Simulation summary

lanthanum gallium silicide (La<sub>4</sub>GaSi<sub>3</sub>) [Pmm2] by r2SCAN -> heat of formation -0.79 eV per atom
BaMg<sub>5</sub>In<sub>2</sub> intermetallic [Immm], spin-orbit: if heavy by linear response in r2SCAN -> λ<sub>ep</sub> 0.30
MnPt [P4/mmm], (110) surface by r2SCAN -> WF 4.48 eV
scandium aluminum oxide (Sc<sub>4</sub>Al<sub>4</sub>O<sub>11</sub>) [P1], temperature: 300, grain: 20, mass of: Sc, mass: 88.9 by Boltzmann equation in r2SCAN, with Sc's mass set to 88.9 -> orientation-averaged phonon thermal conductivity at 300 K from the Boltzmann transport equation using r²SCAN and a modified mass for one element 8.31 W m-1 K-1, phonon thermal conductivity κ<sub>ph</sub> in the highest-κ direction at 300 K, from the Boltzmann equation with r2SCAN and a modified mass for one element 9.13 W m-1 K-1, r2SCAN BTE phonon thermal conductivity κ<sub>ph</sub> in the direction of poorest heat conduction at 300 K, with one element assigned a different mass 7.78 W m-1 K-1, κ<sub>L</sub>,max/κ<sub>L</sub>,min at 300 K (r²SCAN, BTE, mass of one element modified) 1.17, orientationally averaged lattice thermal conductivity κ<sub>l</sub> at 300 K with monoisotopic elements and mass substitution on one species (Peierls–Boltzmann equation, r2SCAN) 8.31 W m-1 K-1, average phonon linewidth-to-frequency ratio at 300 K from the r2SCAN Boltzmann transport equation with the mass of one element modified 1.58 %
potassium yttrium telluride (KYTe<sub>2</sub>) [R-3m], (10-14)-oriented surface by r2SCAN -> surface energy γ 0.31 J/m²
PbSnTe2 [R-3m] by AMSET without the carriers' screening of phonons (r2SCAN's bands fitted to HSE06's, with spin-orbit coupling) -> μ<sub>n</sub> at 600 K from AMSET 491 cm2/V·s, n-type PF_max at 600 K calculated with AMSET 20.5 μW/(cm K²), AMSET-predicted Seebeck coefficient α at 600 K for 10¹⁹ cm⁻³ electron doping -155 uV/K, peak dimensionless figure of merit for electron carriers at 600 K with an assumed phonon thermal conductivity κ<sub>ph</sub> 0.46, μ<sub>e</sub> (AMSET, 600 K, second-best axis) 437 cm2/V·s, polar optical phonon scattering rate of electrons in the pure crystal at 600 K 48.4 per ps
α-Hf<sub>2</sub>O(PO<sub>4</sub>)<sub>2</sub> by r2SCAN, from the elastic constants -> polycrystalline longitudinal sound velocity 5.49 km/s, polycrystalline shear wave velocity v<sub>s</sub> 3.17 km/s, Θ<sub>D</sub> (elastic) 423 K
thallium manganese chloride (TlMnCl<sub>3</sub>) [Pnma], (101)-oriented surface by r2SCAN -> surface energy γ 0.23 J/m²
Cr<sub>3</sub>MnAl<sub>2</sub> intermetallic [P4/mmm] by r2SCAN -> heat of formation -0.14 eV per atom
ThPd5Ag2 [I4/mmm], (114) surface by r2SCAN+rVV10 -> surface energy γ 1.56 J/m²
NaCaYMoO<sub>6</sub> [P2<sub>1</sub>], nonmagnetic calculation by r2SCAN -> heat of formation -2.87 eV per atom
ZnNiGe<sub>2</sub>O<sub>6</sub> [C2/c] by Boltzmann equation in the hybrid HSE06 -> off-diagonal fraction κ<sub>OD</sub>/κ<sub>L</sub> at 300 K from phonon Boltzmann transport at the HSE06 level 6.98 %, average phonon linewidth as a percentage of frequency at 300 K from a BTE calculation at the HSE06 level 1.94 %
Ba<sub>2</sub>MnZn<sub>2</sub>As<sub>2</sub>O<sub>2</sub> [I4/mmm], (105)-oriented surface by r2SCAN -> surface energy γ 0.60 J/m²
SrSiN<sub>2</sub> [P2<sub>1</sub>/c] by MPB, on r2SCAN with the gap of HSE06 -> smallest centre-to-centre separation of a waveguide pair at λ = 532 nm 857 nm
lanthanum terbium selenide (La<sub>6</sub>TbSe<sub>8</sub>) [Fm-3m] by r2SCAN+rVV10 -> calculated density 6.09 g/cc, energy relative to competing phases 12 meV per atom, DOS(E<sub>F</sub>) 0.45 per eV per atom
CaMgPd intermetallic [Pnma] by r2SCAN -> intermediate-to-maximum principal plasma frequency ratio 0.94, solar-weighted absorptance of a planar surface 30 %, visible light transmission (VLT) at 200 nm film thickness 0.00 %, −ε′/ε″ (555 nm) 1.20, R at 555 nm 70 %, difference in %R between polarizations (λ = 555 nm) 3 points
Fe<sub>5</sub>Pd<sub>7</sub> intermetallic [P4/mmm], (111)-oriented surface by r2SCAN -> WF 4.34 eV
Sc<sub>2</sub>OSe<sub>2</sub> [Pnma], temperature: 300 by r2SCAN -> κ<sub>L</sub> along the highest-κ direction at 300 K (r2SCAN, BTE) 6.21 W m-1 K-1, κ<sub>L</sub> (avg., isotopically pure, 300 K, r2SCAN-BTE) 3.62 W m-1 K-1, τ<sub>4ph</sub>⁻¹/τ<sub>tot</sub>⁻¹ for heat-carrying modes (r2SCAN-BTE, T = 300 K) 6.6 %, Λ<sub>50</sub> at 300 K (phonon BTE, r2SCAN) 15.5 nm, κ<sub>L</sub> along a at 300 K (BTE, r2SCAN) 1.86 W m-1 K-1, lattice thermal conductivity along the b axis at 300 K (BTE, r2SCAN) 6.21 W m-1 K-1
lithium niobium oxide (LiNb<sub>8</sub>O<sub>10</sub>) [I4<sub>1</sub>/amd], (001)-oriented surface by r2SCAN -> surface energy γ 0.85 J/m²
ordered CuIn<sub>0.5</sub>Al<sub>0.5</sub>Se<sub>1.5</sub>S<sub>0.5</sub> [P1], (01-1)-oriented surface by r2SCAN -> surface energy γ 0.45 J/m²
CaZnSn [P63mc] by r2SCAN -> heat of formation -0.59 eV per atom
perovskite NaSbO3 [Pnma] by HSE06 -> volume 11.3 Å3/atom [observed: volume = 11.21 Å³/atom (diffraction)]
Cs2SnGe3O9 [P63/m], (20-21) surface by r2SCAN (remark: may be polar) -> surface energy γ 1.20 J/m²
holmium cadmium telluride (Ho<sub>2</sub>CdTe<sub>4</sub>) [Fd-3m] by r2SCAN -> K<sub>0</sub> 45 GPa
SiSe [Pnma] by r2SCAN+D4 -> volume 22.0 Å3/atom
Tl<sub>3</sub>AsS<sub>3</sub> [R3m], (02-21)-oriented surface by r2SCAN+rVV10 -> surface energy γ 0.35 J/m²
orthorhombic ZnAs by r2SCAN -> κ<sub>L</sub> along a at 300 K (BTE, r2SCAN) 2.86 W m-1 K-1, lattice thermal conductivity along the b axis at 300 K (BTE, r2SCAN) 3.54 W m-1 K-1, lattice thermal conductivity along [001] at 300 K obtained by solving the BTE with r2SCAN force constants 3.47 W m-1 K-1, Λ<sub>50</sub> at 300 K (phonon BTE, r2SCAN) 84.5 nm, κ<sub>L</sub> (avg., isotopically pure, 300 K, r2SCAN-BTE) 3.31 W m-1 K-1, τ<sub>4ph</sub>⁻¹/τ<sub>tot</sub>⁻¹ for heat-carrying modes (r2SCAN-BTE, T = 300 K) 8.6 % [observed: thermal conductivity = 2 W/(m K) (295 K, total conductivity measured at 2-400 K)]
As<sub>4</sub>O<sub>6</sub> [Fd-3m] by HSE06 -> volume 20.0 Å3/atom [observed: volume = 16.97 Å³/atom (295 K, diffraction)]
barium niobium oxide (BaNb<sub>2</sub>O<sub>6</sub>) [Pbam] by a fit to the RPA's screening (on r2SCAN's bands) -> screening wave vector 1.38 Å⁻¹
AgZn<sub>3</sub> intermetallic [P-6m2], (10-10)-oriented surface by RPBE (remark: relaxed again to a volume 9% larger than its try's) -> DFT (RPBE) adsorption energy for H* 0.46 eV
lanthanum nickel germanide (LaNi<sub>3</sub>Ge<sub>2</sub>) [P6<sub>3</sub>/mmc], (10-14)-oriented surface, nonmagnetic calculation by r2SCAN -> surface energy γ 1.43 J/m²
potassium lead beryllium fluoride (K<sub>2</sub>PbBe<sub>2</sub>F<sub>8</sub>) [R-3m] by BSE on r2SCAN -> linear dichroism at the Be 1s absorption edge 3.37 Mb, E<sub>CBM</sub> − E<sub>peak</sub> for the first Be K-edge XANES peak (BSE) -2.0 eV